Simulation summary

Within PET-MAD-S 1.6 (machine-learned potential), Hg2Pb3SSe4 [R3m] (remark: without LO-TO splitting) is found to have a highest phonon wavenumber at q = 0 (without LO–TO splitting) of 180 cm⁻¹.
coronene (C<sub>24</sub>H<sub>12</sub>) (P = 3 GPa) was studied in rVV10 (remark: without LO-TO splitting), where its highest phonon wavenumber at q = 0 (without LO–TO splitting) equals 3180 cm⁻¹.
Within PET-OMAD-S (machine-learned potential), Ga3AsTe3 [R3m] (remark: without LO-TO splitting) is found to have a highest phonon wavenumber at q = 0 (without LO–TO splitting) of 163 cm⁻¹.
monoclinic YGaN<sub>2</sub> [#12] was studied in SevenNet-l3i5+D3(BJ) (machine-learned potential) (remark: without LO-TO splitting), where its highest phonon wavenumber at q = 0 (without LO–TO splitting) equals 623 cm⁻¹.
monoclinic BaAs<sub>2</sub>Cl<sub>8</sub> [#12] was studied in PET-MAD-S 1.6+D3(BJ) (machine-learned potential) (remark: without LO-TO splitting), where its highest phonon wavenumber at q = 0 (without LO–TO splitting) equals 384 cm⁻¹.
A freestanding sheet of TaSSe (+3% uniaxial strain along the shortest lattice vector, other dimensions fixed) was studied in r²SCAN (remark: without LO-TO splitting), where its highest phonon wavenumber at q = 0 (without LO–TO splitting) equals 357 cm⁻¹.
Within PET-OMAD-S (machine-learned potential), Cd3Zn2Te5 [I-4m2] (remark: without LO-TO splitting) is found to have a highest phonon wavenumber at q = 0 (without LO–TO splitting) of 187 cm⁻¹.
tetragonal VFeGa [#107] was studied in HSEsol (remark: without LO-TO splitting), where its highest phonon wavenumber at q = 0 (without LO–TO splitting) equals 411 cm⁻¹.
BeHgSiSe4 [I-4] was studied in PET-OMAD-S (machine-learned potential) (remark: without LO-TO splitting), where its highest phonon wavenumber at q = 0 (without LO–TO splitting) equals 485 cm⁻¹.
Within MACE-MPA-0 (machine-learned potential), cubic CoAl<sub>2</sub> [#225] (remark: without LO-TO splitting) is found to have a highest phonon wavenumber at q = 0 (without LO–TO splitting) of 280 cm⁻¹.
Within HSE, tetragonal PtPdAuGa [#99] (remark: without LO-TO splitting) is found to have a highest phonon wavenumber at q = 0 (without LO–TO splitting) of 220 cm⁻¹.
Within PET-OMat-S (machine-learned potential), tetragonal Pb<sub>5</sub>SSe<sub>4</sub> [#87] (remark: without LO-TO splitting) is found to have a highest phonon wavenumber at q = 0 (without LO–TO splitting) of 157 cm⁻¹.
tetragonal Pb<sub>3</sub>Fe<sub>2</sub>O<sub>4</sub>Cl<sub>2</sub> [#139] was studied in PET-OMat-S (machine-learned potential) (remark: without LO-TO splitting), where its highest phonon wavenumber at q = 0 (without LO–TO splitting) equals 491 cm⁻¹.
trigonal Sr<sub>3</sub>Ag<sub>2</sub>Zn<sub>2</sub>As<sub>4</sub> [#164] was studied in PET-MAD-S 1.6 (machine-learned potential) (remark: without LO-TO splitting), where its highest phonon wavenumber at q = 0 (without LO–TO splitting) equals 204 cm⁻¹.
Within PET-OMat-S (machine-learned potential), monoclinic Pd<sub>4</sub>Cu<sub>3</sub>Sn<sub>2</sub> [#12] (remark: without LO-TO splitting) is found to have a highest phonon wavenumber at q = 0 (without LO–TO splitting) of 192 cm⁻¹.
Within MACE-MPA-0 (machine-learned potential), orthorhombic PdCoNiSi<sub>6</sub> [#44] (remark: without LO-TO splitting) is found to have a highest phonon wavenumber at q = 0 (without LO–TO splitting) of 355 cm⁻¹.
triclinic C<sub>9</sub>H<sub>5</sub>F<sub>3</sub>MoO<sub>3</sub> [#1] (P = 8 GPa) was studied in r²SCAN+D3(BJ) (remark: without LO-TO splitting), where its highest phonon wavenumber at q = 0 (without LO–TO splitting) equals 3365 cm⁻¹. As measured, C9H5F3MoO3 (P1) at ambient pressure has a highest zone-centre phonon of 3126 cm⁻¹ (ATR infrared spectroscopy).
tetragonal TaV<sub>7</sub> [#139] was studied in HSE (remark: without LO-TO splitting), where its highest phonon wavenumber at q = 0 (without LO–TO splitting) equals 250 cm⁻¹.
naphthalene (C<sub>10</sub>H<sub>8</sub>) (P = 1 GPa) was studied in MACE-MPA-0+D3(BJ) (machine-learned potential) (remark: doubtful: it relaxed to a cell whose proportions differ from the given one's by over 8%; without LO-TO splitting), where its highest phonon wavenumber at q = 0 (without LO–TO splitting) equals 3174 cm⁻¹.
hexagonal TiPt<sub>2</sub>CoGe<sub>2</sub> [#187] was studied in r²SCAN (remark: doubtful; without LO-TO splitting), where its highest phonon wavenumber at q = 0 (without LO–TO splitting) equals 251 cm⁻¹.
Within rVV10, C11H6ClO3P [P-1] (at 4.5 GPa) (remark: without LO-TO splitting) is found to have a highest phonon wavenumber at q = 0 (without LO–TO splitting) of 3226 cm⁻¹.
tetragonal Be<sub>2</sub>Hg<sub>2</sub>ZnTe<sub>5</sub> [#119] was studied in MACE-MPA-0 (machine-learned potential) (remark: without LO-TO splitting), where its highest phonon wavenumber at q = 0 (without LO–TO splitting) equals 478 cm⁻¹.
Within HSE12s, cubic Ti<sub>5</sub>Ni<sub>3</sub> [#229] (remark: without LO-TO splitting) is found to have a highest phonon wavenumber at q = 0 (without LO–TO splitting) of 241 cm⁻¹.
tetragonal ScRhSnAl<sub>4</sub> [#123] was studied in GGA-PBEsol (remark: without LO-TO splitting), where its highest phonon wavenumber at q = 0 (without LO–TO splitting) equals 367 cm⁻¹.